We ran r2SCAN+U on BaFeTeO6 (space group P312) (remark: the magnetic order is undecided) and found that its net magnetization is 0.44 Bohr magnetons per atom. When In2SnTe (space group I-42d) is calculated with QSGW, the computed energy band gap is 0.32 eV. When β-FeMoO4 (space group C2/m) is calculated with r2SCAN+U+rVV10, the atomic volume is 13.6 Å³ per atom. We ran r²SCAN on a (210)-oriented Fe8Co surface (space group I4/mmm) and found that its surface energy per unit area is 2.61 J m⁻². When ordered AlSb0.5As0.5 (space group I-42d) is calculated with r2SCAN+rVV10, the shear modulus of elasticity is 38 GPa and the Young's modulus of elasticity is 95 GPa. When Mg8ZnN6 (space group Fmmm) is calculated with r²SCAN, the ρ_calc is 2.33 g cm⁻³, the E_hull (compound itself excluded from the hull) is 145 meV per atom and the cohesive energy is 3.62 eV/atom. We ran r²SCAN on MnGaSi (space group I4/mmm) and found that its shear modulus of elasticity is 89 GPa and its Young's modulus of elasticity is 223 GPa. When YNiAl5 (space group Cmcm) is calculated with r²SCAN, the shear modulus of elasticity is 19 GPa and the Young's modulus of elasticity is 53 GPa. We ran r²SCAN on a (001)-oriented BaAg3F6 surface (space group Cmmm) and found that its surface energy per unit area is 0.29 J m⁻². We ran r2SCAN+rVV10 on a (101)-oriented Tl4SeI2 surface (space group Pbam) and found that its surface energy per unit area is 0.25 J m⁻². When a (110)-oriented L12 ScAl3 surface is calculated with r²SCAN, the electron work function is 4.00 eV. When Cu(IO3)2 (space group P21/m) is calculated with r2SCAN+rVV10, the ρ_calc is 5.43 g cm⁻³, the E_hull (compound itself excluded from the hull) is -52 meV per atom and the cohesive energy is 3.14 eV/atom. In the lab, Cu(IO3)2 (monoclinic) shows a density of 5.241 g/cm³ (288 K). When Li6CoCl8 (space group Fm-3m) is calculated with r²SCAN, the net magnetization is 0.00 Bohr magnetons per atom. We ran r²SCAN on ThMoC2 (space group Pnma) and found that its atomic volume is 14.2 Å³ per atom. We ran derived from diffusion Monte Carlo on cohesion (with LDA's fixed nodes) and from the RPA on formation and cohesion (on r2SCAN's orbitals) on Mg3SeS2 (space group Cc) and found that its cohesive-energy deficit in the random-phase approximation (RPA) is 0.18 eV/atom. When Hg3In2Se6 (space group R3) is calculated with r2SCAN+rVV10, the computed energy band gap is 0.49 eV. We ran r²SCAN on a (11-23)-oriented Mg2CoCr3S8 surface (space group R-3m) (remark: may be polar) and found that its surface energy per unit area is 0.94 J m⁻². We ran r²SCAN on HfV2B2 (space group I4/mmm) and found that its computed energy band gap is 0.00 eV. When a (110)-oriented chalcopyrite CuAlTe2 surface is calculated with r2SCAN+rVV10, the surface energy per unit area is 0.52 J m⁻². We ran r2SCAN+U+rVV10 on CaCo4(TeO3)4Cl2 (space group C2/c) and found that its atomic volume is 15.5 Å³ per atom. As measured, it has a volume of 15.96 Å³/atom (296 K, diffraction). When YCu4Al8 (space group I4/mmm) is calculated with r²SCAN, the exothermicity of the F2 uptake reaction is 10.71 eV per molecule and the gravimetric F2 uptake in the first step is 10.2 %. We ran r²SCAN on a (10-11)-oriented GaSiO3 surface (space group P-31m) and found that its surface energy per unit area is 1.22 J m⁻². When BaAg2SiS4 (space group I222) is calculated with HSE, the computed direct band gap is 2.28 eV. Experiment gives BaAg2SiS4 (I-42m) a smallest direct gap of 2.7 eV (powder, diffuse reflectance). We ran r²SCAN on Cr5Al8 (space group R3m) and found that its shear modulus of elasticity is 63 GPa and its Young's modulus of elasticity is 153 GPa.